Calculated properties

- CoPd3 (space group Pm-3m), (111) surface, 6.7 Å film: PET-OMat-S (machine-learned potential) surface formation energy 1.41 J/m²
- NbSiC2 (space group #156), (11-20) surface plane, film thickness 6.4 Å: SevenNet-l3i5 (machine-learned potential) surface formation energy 1.65 J/m²
- AgAl (space group #166), (0001) surface plane, film thickness 9.0 Å: DFT-PBE (remark: doubtful) average DOS within approximately ±0.2 eV of the Fermi level 0.353 states/eV per atom
- HfSSe (space group #156), freestanding sheet, 1 ML: PET-OMAD-S+D3(BJ) (machine-learned potential) cleavage energy 0.67 J/m²
- zinc-blende BAs, (110) surface plane, film thickness 20.4 Å: DFT (LDA) EA 4.87 eV
- TiSi2-type TiGe2, (010) surface plane, film thickness 13.0 Å: DFT-PBE average distance from each atom to its closest neighbor 2.626 Å, height difference between the highest and lowest nuclei in the film 12.04 Å, min. internuclear distance 2.574 Å
- matlockite-type SrFCl (space group P4/nmm): DFT-PBE cell length a 4.171 Å, lattice parameter c 7.056 Å, ρ 3.844 g/cc, average distance from each atom to its closest neighbor 2.722 Å, average nearest-neighbor distance around Sr (CN = 4) 2.521 Å [measured: a = 4.126, c = 6.958 Å]
- zinc-blende CdS, neutral Cd self-interstitial, 32-site supercell, μ_Cd at the Cd-rich limit: TPSS (remark: doubtful: it includes the strain energy of another functional's geometry) energy of formation 2.51 eV